CaNi2SiAs [I4mm] | TM | formation energy from the elements: -0.7 eV/atom
InGaAlN3 [P63mc] | DFT (r2SCAN) (remark: without LO-TO splitting) | ω_max(Γ): 799 cm⁻¹
tetragonal CdZnSnSe4 [I-4] | WC | formation energy from the elements: -0.5 eV/atom
tetragonal MoGaO4 [I4_1md] | HSE12 | largest local magnetic moment (spin contribution): 0.619 Bohr magnetons
trigonal Zr2SnS2Se4 [P3m1] | r²SCAN+D3(BJ) | formation energy from the elements: -1.3 eV/atom
rhombohedral Ba3Sc4O9 [R-3], +1.5% isotropic strain within the (11-20) plane | rigid-ion Morse (force field) | strain energy per atom: 5.178 meV/atom | avg. in-plane stress (+ = tension): 3.710 GPa
monoclinic CdN6 [C2] | PET-OMat-S (machine-learned potential) | min. optical phonon freq. at Γ (imag. as negative): 54.80 cm⁻¹
monoclinic As2OSe2 [C2/m] | HLE16 | theoretical bandgap: 1.3 eV
TaGeSb [P4/nmm] | TM | formation energy from the elements: -0.3 eV/atom
monoclinic RbFeSe2 [C2/c] | r²SCAN0 | net magnetization: 0.0 μB per atom
cubic Ba2MgSeO6 [Fm-3m] | AM05 | V/N: 13 A^3/atom
orthorhombic VWPt2 [Cmmm] | hybrid DFT (HSE06) | compression modulus: 302 GPa
orthorhombic Ge2Sn5C [Pmm2] | GFN1-xTB (tight binding) (remark: doubtful: it relaxed to a cell whose proportions differ from the given one's by over 8%) | min. optical phonon freq. at Γ (imag. as negative): -208.1 cm⁻¹
pyrite-type MgSe2 | PET-OMAD-S (machine-learned potential) | compression modulus: 51 GPa
VSi [P213] | DFT (LDA) | formation energy from the elements: -0.5 eV/atom
Y2ZnGeO6 [R-3] | DFT (r2SCAN) | formation energy from the elements: -2.8 eV/atom
Zr2RhGe [P21/m] | r²SCAN+rVV10 | V/N: 19 A^3/atom
tetragonal CdSn3Se4 [P4/mmm] | AM05 | formation energy from the elements: -0.4 eV/atom
scheelite-type YVO4, -3% isotropic strain within the (100) plane | DFT (r2SCAN) | min. optical phonon freq. at Γ (imag. as negative): 152.9 cm⁻¹ | mean electronic dielectric constant ε∞: 4.713 | orientationally averaged refractive index in the long-wavelength limit: 2.171; vs measured: unstrained YVO4 (tetragonal, I41/amd): refractive index 2.1 (single crystal, average index)
tetragonal KLiS [P4/nmm] | DFT (r2SCAN) | theoretical direct band gap: 3.824 eV
hexagonal KF2H [P6_3/mmc] | TM | V/N: 17 A^3/atom; vs measured: KF2H (I4/mcm): volume 13.68 Å³/atom (diffraction)
Mg6Pd2Zn [P-3m1] | WC | D(E) averaged from about 0.2 eV below to about 0.2 eV above EF: 0.300 states/eV per atom
monoclinic VPtGe [P2_1/m], +4.5% isotropic strain within the (100) plane | rMS-RPBEl | D(E) averaged from about 0.2 eV below to about 0.2 eV above EF: 0.599 states/eV per atom
Si3Ge2Sn [P3m1], -2.4% uniaxial strain along [0001] | DFT (PBEsol) | V/N: 23 A^3/atom
trigonal Pd2In3 [P-3m1], uniaxial strain ∥ [11-20]: -2% | HISS | V/N: 20 A^3/atom
rhombohedral InGa3As2Sb2 [R3m], -3% isotropic strain within the (11-20) plane | DFT (PBEsol) (remark: without LO-TO splitting) | ω_max(Γ): 264 cm⁻¹
tetragonal BaAgSn3 [I4mm] | DFT (PBEsol) | V/N: 28 A^3/atom
tetragonal TiNiSb [P4/nmm] | DFT (PBEsol) | D(E) averaged from about 0.2 eV below to about 0.2 eV above EF: 0.669 states/eV per atom | Voigt–Reuss–Hill shear modulus: 44.87 GPa | isotropic Young's modulus in the Voigt–Reuss–Hill (VRH) scheme: 121.4 GPa | single-crystal elastic constant C11: 187.0 GPa | single-crystal elastic constant C12: 88.23 GPa | single-crystal elastic constant C13: 117.2 GPa
orthorhombic Mg3ZnO4 [Pmm2], pressurized to 4 GPa | DFT (r2SCAN) | V/N: 11 A^3/atom
PbHg5S2Te4 [P3m1] | MACE-MPA-0 (machine-learned potential) (remark: without LO-TO splitting) | ω_max(Γ): 230 cm⁻¹
KSrTlCl6 [P312] | DFT (r2SCAN) (remark: doubtful) | directionally averaged hole effective mass (harmonic mean): 6.377 m_0
trigonal Ge4SiC3 [P3m1] | DFT (PBEsol) | V/N: 14 A^3/atom